How well do first-principles methods describe C8H5NO2 (P-1)?

Volume. Calculations give 9.83 Å³/atom with r²SCAN+rVV10. Experiment gives 10.58 Å³/atom (296 K, diffraction).